Computed values

Within r2SCAN meta-GGA, monoclinic InScY2Na4S8 in C2/m, No. 12 is found to have a volume of 21.6 Å³/atom.
Within GGA-PBEsol, orthorhombic Al6Co5Pt in Cmmm, No. 65 is found to have a volume of 11.8 Å³/atom.
Within GGA-PBEsol, monoclinic CdLiCsSe2 in P2/c, No. 13 (remark: doubtful: it relaxed to a cell whose proportions differ from the given one's by over 8%) is found to have a volume of 27.7 Å³/atom.
As measured, unstrained CuInTe2 (I-42d) has a volume of 29.33 Å³/atom (diffraction). CuInTe2 in I-42d (-2.25% uniaxial strain along [001]) was studied in HSE06 hybrid DFT, where its volume equals 30.4 Å³/atom.
tetragonal IrBaRb2O4 in P-4m2, No. 115 was studied in SevenNet-0 (machine-learned potential), where its volume equals 19.9 Å³/atom.
orthorhombic Freon 13 in Cmc2_1, No. 36 (P = 6 GPa) was studied in DFT-LDA, where its volume equals 11.2 Å³/atom.
Within r2SCAN meta-GGA, triclinic Ag2ZnSiTe3S in P1, No. 1 is found to have a volume of 27.3 Å³/atom.
orthorhombic BiCu3O6 in Cmmm, No. 65 was studied in SevenNet-l3i5 (machine-learned potential), where its volume equals 11.5 Å³/atom.
Within r2SCAN meta-GGA, tetragonal Pd2Ti in I4/mmm, No. 139 (under uniaxial strain of -1.5% in the [100] direction) is found to have a volume of 15.3 Å³/atom.
YCuSe2 in C2/m was studied in GGA-PBEsol, where its volume equals 22.1 Å³/atom.
Within GGA-PBEsol, hexagonal SnZnMn6 in P-6m2, No. 187 (remark: not the ground state) is found to have a volume of 12.2 Å³/atom.
Experiment gives NiFe (P4/mmm) a volume of 11.49 Å³/atom (diffraction). L10 NiFe in P4/mmm was studied in r2SCAN meta-GGA, where its volume equals 11.2 Å³/atom.
Sc3IrO6 in R-3 was studied in MACE-MPA-0 (machine-learned potential), where its volume equals 11.9 Å³/atom.
Within GGA-PBEsol, monoclinic Bi2Sn2InTl in Pm, No. 6 is found to have a volume of 28.3 Å³/atom.
Within rev-vdW-DF2, monoclinic Pt2S2SeTe in P2_1/m, No. 11 (P = 2 GPa) is found to have a volume of 19.8 Å³/atom.
orthorhombic CoPtFe3Mn in Pmm2, No. 25 was studied in PET-OMat-S (machine-learned potential), where its volume equals 11.7 Å³/atom.
Within r2SCAN meta-GGA, AlO in Imm2 is found to have a volume of 14.5 Å³/atom.
monoclinic MoW5 in C2/m, No. 12 was studied in EAM (force field), where its volume equals 15.9 Å³/atom.
Within r2SCAN meta-GGA, Ta3VNi2 in Fmm2 is found to have a volume of 14.8 Å³/atom.
Within GGA-PBEsol, cubic MgSiCo2 in Fm-3m, No. 225 is found to have a volume of 11.2 Å³/atom.
Within r2SCAN meta-GGA, Ba3SiN3 in R-3 is found to have a volume of 22.3 Å³/atom.
tetragonal CuV7 in I4/mmm, No. 139 was studied in PET-OMat-S (machine-learned potential), where its volume equals 13.3 Å³/atom.
Within GGA-PBEsol, monoclinic Hg7CdTe8 in C2/m, No. 12 is found to have a volume of 27.2 Å³/atom.
CoRuAl in P3m1 was studied in PET-OMat-S (machine-learned potential), where its volume equals 13.3 Å³/atom.
Li6PO5F in F-43m was studied in GGA-PBEsol, where its volume equals 10.3 Å³/atom.
Within GGA-PBEsol, rhombohedral Mg3Cd4S6Se in R3m, No. 160 is found to have a volume of 24.3 Å³/atom.
trigonal Al2CrTa3C2 in P3m1, No. 156 ((0001)-plane biaxial strain: +3%) was studied in HISS, where its volume equals 13.7 Å³/atom.
In experiments on unstrained CdO (Fm-3m), the volume is 12.95 Å³/atom (diffraction). CdO in Fm-3m (+1% biaxial strain in the (001) plane) was studied in r2SCAN meta-GGA, where its volume equals 13.2 Å³/atom.
monoclinic Sn9Ge3Si8 in C2, No. 5 (under uniaxial strain of -1% in the [001] direction) was studied in BEEF-vdW, where its volume equals 27.9 Å³/atom.
In experiments on Y2O3 (Ia-3), the volume is 14.90 Å³/atom (295 K, diffraction). monoclinic yttrium sesquioxide was studied in SevenNet-0 (machine-learned potential), where its volume equals 14.1 Å³/atom.
Within PET-OMAD-S+D3(BJ) (machine-learned potential), monoclinic Zn2HgMgTe4 in C2, No. 5 is found to have a volume of 29.7 Å³/atom.
Within r2SCAN meta-GGA, BaAg2SnSe2Te2 in Fmm2 is found to have a volume of 31.4 Å³/atom.